A15 V3Si by HSE06+D3 -> volume 12 Å3/atom [measured: volume = 13.24 Å³/atom (diffraction)]
zircon-type ErPO4 by PBE+D3 -> volume 12 Å3/atom [measured: volume = 11.73 Å³/atom (diffraction)]